Simulation summary

## Lu₃SiC (Cmcm), He at an interstitial site (Heᵢ)
r²SCAN results
total magnetic moment of the cell with one extra He atom relative to the pristine cell: -0.49 μB

## Ti₂₃CrO₄₈ (Cm)
r²SCAN results
calculated density: 3.74 g/cm³
E_hull (compound itself excluded from the hull): 10 meV atom⁻¹
E_coh: 6.71 eV atom⁻¹

## strontium zinc oxide (P3₁21)
r²SCAN results
calculated density: 5.06 g/cm³
E_hull (compound itself excluded from the hull): 27 meV atom⁻¹
E_coh: 4.53 eV atom⁻¹

## In₁₆AgBa₂₄P₃₁ (P1)
r²SCAN results
bulk modulus B_0: 43 GPa

## ordered In₂Se₂.₅S₀.₅ (Imma), Cu at an interstitial site (Cuᵢ)
r²SCAN+rVV10 results
remark: may include the filling of a band
binding energy of a single interstitial Cu atom: -0.10 eV

## BiLa₃N (Cmcm)
r²SCAN+rVV10, with faces that a learned potential relaxed and DFT didn't results
energy of formation of a 5 nm nanocrystal based on surface slabs optimised with an ML potential instead of DFT: -0.974 eV atom⁻¹

## ordered Ta₀.₅Nb₀.₅W (Fm3̄m)
r²SCAN results
bulk modulus B_0: 250 GPa

## TiHf₂O₃N₂ (Cmc2₁), (100) facet
r²SCAN results
surface energy σ: 1.12 J m-2

## BePtBr6 (Cm), (021) surface
r²SCAN results
surface energy σ: 0.16 J m-2

## Sc₄LiNa₂RbO₈ (P6₃/mmc)
HSE06 results
cell volume per atom: 12.0 Å³/atom

## NbFeAl (Imma)
r²SCAN results
E_f: -0.31 eV atom⁻¹

## CaYNiGa3 (Cm)
r²SCAN results
E_f: -0.60 eV atom⁻¹

## H₁₂O₃Cd₃Cl₄I₆F₂ (Cm)
r²SCAN results
calculated density: 3.56 g/cm³
E_hull (compound itself excluded from the hull): 24 meV atom⁻¹
E_coh: 2.73 eV atom⁻¹

## TiRa₄O₆ (R3̄c)
r²SCAN results
magnetization M: 0.00 μB per atom

## yttrium oxide (R3̄c)
r²SCAN results
bulk modulus B_0: 148 GPa
measured: Y2O3 (Ia-3): bulk modulus 146 GPa (powder, equation of state)

## PrSiC6 (P6/mmm)
r²SCAN+rVV10 results
rigidity modulus: 72 GPa
elastic modulus (E): 185 GPa

## ZnRh₂Fe (Fm3̄m), (331) facet
r²SCAN results
surface energy σ: 2.34 J m-2

## As₄S₃₀ (P1)
r²SCAN+D4 results
bulk modulus B_0: 8 GPa

## Na₇EuGa₆AlGe₅O₂₄B₂H₈ (P1)
r²SCAN results
calculated density: 3.34 g/cm³
E_hull (compound itself excluded from the hull): 107 meV atom⁻¹
E_coh: 4.51 eV atom⁻¹

## vanadium diarsenide (I4/mcm)
r²SCAN results
calculated density: 6.83 g/cm³
E_hull (compound itself excluded from the hull): 104 meV atom⁻¹
E_coh: 3.81 eV atom⁻¹
DOS at E_F: 0.24 per eV per atom

## TcCdY₆Si₈O₂₈ (P1), (001) facet
r²SCAN results
remark: may be polar
surface energy σ: 1.14 J m-2

## Al₇PtF₂₄ (C2/m)
r²SCAN results
E_f: -3.50 eV atom⁻¹

## MnK₆Sb₅S₁₂ (C2)
HSE06 results
calculated E_g^SOC: 1.02 eV

## copper dichromate (C2/c), (110) facet
r²SCAN+U+rVV10 results
surface energy σ: 0.36 J m-2